Calculated properties

DFT-r2SCAN run on rock-salt InSe finished: volume = 25 Å³/atom
DFT-r2SCAN run on hcp Hf, P = 2 GPa finished: volume = 22 Å³/atom; vs observed: Hf (P63/mmc) at ambient pressure: volume = 22.35 Å³/atom (diffraction)
DFT-PBEsol run on PtCu₃ (No. 221), +1.5% (111) biaxial strain finished: volume = 13 Å³/atom
Stillinger-Weber (force field) run on wurtzite ZnS (No. 186), +2% (0001) biaxial strain finished: volume = 20 Å³/atom; vs observed: unstrained ZnS (P63mc): volume = 19.81 Å³/atom (diffraction)
DFT (LDA) run on Ti2Cd (I4/mmm) finished: volume = 17 Å³/atom; vs observed: volume = 18.36 Å³/atom (diffraction)
DFT-r2SCAN run on vacancy-ordered double perovskite Cs₂PbCl₆ finished: volume = 33 Å³/atom; vs observed: volume = 31.39 Å³/atom (diffraction)
DFT-r2SCAN run on TiAl3-type NbGa₃, -1.5% (001) biaxial strain finished: volume = 15 Å³/atom; vs observed: unstrained NbGa3 (I4/mmm): volume = 15.69 Å³/atom (diffraction)
PET-OMat-S (machine-learned potential) run on Hf₂Pd (No. 139) finished: volume = 20 Å³/atom; vs observed: volume = 19.48 Å³/atom (diffraction)
DFT-PBEsol run on RhPtIr2 (P4/mmm) finished: volume = 14 Å³/atom
PBE+D4 run on CsRb₃H₄ (No. 221) finished: volume = 28 Å³/atom
PET-MAD-S 1.6 (machine-learned potential) run on InAlN₂ (No. 160), +1% (0001) biaxial strain finished: volume = 13 Å³/atom
DFT-PBE run on Nb₂AlC MAX phase (No. 194), uniaxial strain ∥ [0001]: +2.4% finished: volume = 15 Å³/atom
PET-OMAD-S (machine-learned potential) run on VWSi₄ (No. 123) finished: volume = 13 Å³/atom
SevenNet-0 (machine-learned potential) run on scheelite-type KTcO₄ finished: volume = 18 Å³/atom; vs observed: volume = 16.99 Å³/atom (diffraction)
DFT (LDA) run on tetragonal PbTiO₃ (No. 99), P = 10 GPa finished: volume = 11 Å³/atom; vs observed: PbTiO3 (P4mm) at ambient pressure: volume = 12.62 Å³/atom (298 K, diffraction)
PET-OMat-S (machine-learned potential) run on TiSi₂C₃ (No. 119), +1% (001) biaxial strain finished: volume = 12 Å³/atom